We ran DFT-r2SCAN on MnRhGe (Pnma, #62) and found that its B_0 is 134 GPa. We ran DFT-r2SCAN on Zr2NbC3 (P63/mmc, #194) and found that its B_0 is 255 GPa. When Ti9Sn4C6 (P-3m1) is calculated with DFT-r2SCAN, the B_0 is 152 GPa. When MgNi2O3 (P4/mmm) is calculated with r2SCAN+U, the B_0 is 197 GPa. When Rb5Ba3WSb3O16 (P1, #1) is calculated with DFT-r2SCAN, the B_0 is 39 GPa. We ran r2SCAN+rVV10 on CdGa2Al2SiSb6 (I-42d, #122) and found that its B_0 is 55 GPa. We ran DFT-r2SCAN on Ti2W2AlC3 (P-6m2, #187) and found that its B_0 is 257 GPa. When Ba3Fe2O6 (I4/mmm, #139) is calculated with r2SCAN+U, the B_0 is 105 GPa. When YPt4Au4 (I4/mmm, #139) is calculated with DFT-r2SCAN, the B_0 is 177 GPa. When CsNa2Ba2H5Br2 (I4/mmm) is calculated with DFT-r2SCAN, the B_0 is 24 GPa. We ran r2SCAN+rVV10 on CaLaTe2 (P4/mmm) and found that its B_0 is 52 GPa. When NdScSi (I4/mmm, #139) is calculated with r2SCAN+rVV10, the B_0 is 73 GPa. When scheelite-type YVO4 is calculated with DFT-PBEsol, the B_0 is 154 GPa. Experimentally, it has a bulk modulus of 138 GPa (powder, high-pressure XRD). When Ca5Mg4Ge4 (I4/m, #87) is calculated with DFT-r2SCAN, the B_0 is 46 GPa. When PrC16Br2 (Imma) is calculated with r2SCAN+rVV10, the B_0 is 85 GPa. When Ba4Mg(CN2)4F2 (P21/c, #14) is calculated with DFT-r2SCAN, the B_0 is 68 GPa. When Sc9Al (P-6m2, #187) is calculated with DFT-r2SCAN, the B_0 is 59 GPa. When Ti8Ta24CuHg7 (P4mm) is calculated with DFT-r2SCAN, the B_0 is 155 GPa. When CsRbC2O4 (P21/c) is calculated with r2SCAN+rVV10, the B_0 is 27 GPa. We ran DFT-r2SCAN on Mg24HgZn7O32 (Pm-3m) and found that its B_0 is 170 GPa. We ran DFT-r2SCAN on TiGe3O8 (C2/m, #12) and found that its B_0 is 247 GPa. When Cd2Zn2Te3Se (C2) is calculated with r2SCAN+rVV10, the B_0 is 50 GPa. We ran r2SCAN+rVV10 on Ca2Ir (Fd-3m, #227) and found that its B_0 is 23 GPa. We ran r2SCAN+rVV10 on SnSbTe3 (P21/m) and found that its B_0 is 34 GPa.